## SnGa (Pm-3m)
SevenNet-0 (machine-learned potential) results
average volume per atom: 23.9 Å^3/atom

## Zn8S2Se3Te3 (Pm)
DFT (PBEsol) results
hole effective mass (harmonic mean over directions): 0.290 m₀

## Ga5SbN4As2 (P3m1)
PET-MAD-S 1.6 (machine-learned potential) results
remark: without LO-TO splitting
highest optical phonon frequency at Γ: 652 cm^-1

## ordered Sc0.5In0.5N (P4/mmm)
DFT (PBE) results
polycrystalline shear modulus in the Voigt-Reuss-Hill approximation: 111.5 GPa
E_VRH: 276.6 GPa
elastic tensor component C11: 354.6 GPa
elastic tensor component C12: 66.89 GPa
elastic tensor component C13: 120.2 GPa

## scheelite hafnium germanate
DFT (PBE) results
unit cell dimension a: 4.888 angstrom
lattice parameter c: 10.59 angstrom
mass density: 8.269 g/cc
avg. NN distance rNN: 1.851 angstrom
shortest center-to-vertex distance in the Ge coordination polyhedron: 1.795 angstrom
distance from germanium to the furthest atom in its first coordination sphere: 1.795 angstrom
measured: a = 4.862 Å (scheelite, X-ray diffraction)

## Ag2Li (P-62m), uniaxially strained by -1.2% along [1-100]
DFT (PBE) results
remark: doubtful: the k-mesh, or the interpolation on it, may be too coarse
DOS within ~0.2 eV of EF: 0.249 states/eV per atom

## KAgO (R3m)
DFT (PBE) results
mass density: 4.399 g/cc
avg. NN distance rNN: 2.481 angstrom
unit cell dimension a: 4.067 angstrom
lattice parameter c: 51.54 angstrom
measured: KAgO (tetragonal, I-4): density 4.01 g/cm³ (directly measured density)

## cobalt monogermanide (R-3m), (11-20) in-plane biaxial strain of +1%
rev-vdW-DF2 results
calculated band gap: 0.00 eV
measured: unstrained CoGe (P213): band gap 0 eV (metallic, no gap)